formula  space group  system  measured  functional  remark  result
ZrTi7N4  Cm  -  -  DFT-PBEsol  -  density of states within about 0.4 eV of the Fermi level 0.517 states/eV per atom
GaAlNP  P3m1  -  -  DFT-PBE  -  shear modulus (Hill average) 56.83 GPa; Young's modulus (Hill average) 144.6 GPa; elastic constant C11 177.5 GPa; elastic constant C12 64.52 GPa; elastic constant C13 60.35 GPa; elastic constant C33 232.4 GPa
Sn2GeS3  P-3m1  -  -  PET-OMAD-S (machine-learned potential)  -  lowest optical phonon at the zone centre (negative if imaginary) -45.68 cm⁻¹
monoclinic Fe3Se4  -  ferromagnetic (010) sheets with alternating magnetization  Fe3Se4 (C2/m): ordered moment 2.89 μB (for Fe, on one of the two iron sites, at 4.2 K, by neutron diffraction)  DFT-PBE  -  density of states within about 0.4 eV of the Fermi level 1.060 states/eV per atom; largest spin moment on one atom 1.782 μB; energy relative to the ferromagnetic start 42.61 meV per Fe atom
PdNi2 intermetallic  P63/mmc  -  -  TPSS  -  density of states within about 0.2 eV of the Fermi level 1.799 states/eV per atom; spin polarisation near the Fermi level -78.58 %; largest spin moment on one atom 0.834 μB
La2YScO6 (lanthanum yttrium scandium oxide)  P3m1  -  -  DFT-PBE  -  volume 14.5 Å³ per atom
hcp Zn  P63/mmc  +1% uniaxial strain along [0001]  -  TPSS  -  density of states within about 0.2 eV of the Fermi level 0.196 states/eV per atom; mean Fermi velocity 14.64 10⁵ m/s
Cs2Mn3HfF12 (cesium manganese hafnium fluoride)  R-3m  -  -  DFT-r2SCAN  -  net moment 0.28 μB per atom
HfZrC2 (hafnium zirconium carbide)  R-3m  -  -  DFT-r2SCAN  -  density of states within about 0.2 eV of the Fermi level 0.128 states/eV per atom
HfWN2 (hafnium tungsten nitride)  P-6  +2.4% biaxial strain parallel to (0001)  -  DFT-PBE  -  volume 12.1 Å³ per atom
cubic PbF2  -  -  volume 17.38 Å³/atom (diffraction)  DFT-PBEsol  -  volume 17.0 Å³ per atom
ZnTiO3  Pna21  +3% biaxial strain in the (001) plane  -  rigid-ion Morse (force field)  doubtful  lowest optical phonon at the zone centre (negative if imaginary) 62.35 cm⁻¹
CrTiWN3 (chromium titanium tungsten nitride)  P3m1  -  -  PET-OMat-S (machine-learned potential)  -  elastic constant C44 103.8 GPa; Poisson's ratio (Hill average) 0.348; longitudinal speed of sound in a polycrystal 6.476 km/s; transverse speed of sound in a polycrystal 3.124 km/s; elastic Debye temperature 493.3 K
Al2O3  R-3  -4.5% biaxial strain in the (0001) plane, other dimensions held  unstrained Al2O3 (R-3c): band gap 9.0 eV  DFT-PBE  -  theoretical smallest direct gap 6.675 eV
Co  Fm-3m  no spin  -  DFT-PBE  doubtful: it includes the strain energy of another functional's geometry  energy relative to the ferromagnetic start 198.8 meV per Co atom
BaMnO3 (barium manganese oxide)  R3m  +1.5% biaxial strain parallel to (0001)  -  PET-OMat-S (machine-learned potential)  -  energy relative to the unstrained cell 4.306 meV/atom; mean in-plane stress, positive in tension 3.259 GPa